Simulation summary

With GFN1-xTB (tight binding), we obtain for W2SSe3 (space group Pmn2_1, No. 31) (-2.25% equibiaxial strain in (001)) a volume of 17.6 Å³ per atom.

Calculations on SiGe3O8 (space group Pmmm) with RPBE yield a volume of 9.6 Å³ per atom.

Calculations on NiZn5O6 (space group P3m1) (-1% biaxial strain in the (0001) plane) with CHGNet 0.3.0 (machine-learned potential) yield a volume of 12.3 Å³ per atom.

Calculations on ScGaAl2N4 (space group P3m1, No. 156) (+0.75% equibiaxial strain in (0001)) with PET-MAD-S 1.6 (machine-learned potential) yield a volume of 11.7 Å³ per atom.

With PBEsol, we obtain for RuNiAl2 (space group P4/mmm, No. 123) (+2% equibiaxial strain in (001)) a volume of 12.9 Å³ per atom.

Calculations on In2PSb (space group R-3m, No. 166) (+2% equibiaxial strain in (0001)) with PET-OMat-S (machine-learned potential) yield a volume of 25.3 Å³ per atom.

Calculations on Hf2CN (space group P4/mmm, No. 123) (+3% equibiaxial strain in (100)) with PET-MAD-S 1.6 (machine-learned potential) yield a volume of 12.6 Å³ per atom.

Calculations on Na6PBi (space group R-3m, No. 166) (+1.2% equibiaxial strain in (0001)) with PBEsol yield a volume of 24.7 Å³ per atom.

Calculations on L12 Pd3Fe with PBE yield a volume of 14.7 Å³ per atom.

Calculations on 27R-SiC (-2.4% equibiaxial strain in (0001)) with PBEsol yield a volume of 9.9 Å³ per atom. In the lab, unstrained SiC (27-layer polytype, R3m) shows a volume of 10.34 Å³/atom (diffraction).

With PBEsol, we obtain for InTaAs2O (space group C2/m, No. 12) (pressurized to 12 GPa) a volume of 18.3 Å³ per atom.

With PBEsol, we obtain for Zr2InC MAX phase a volume of 17.9 Å³ per atom.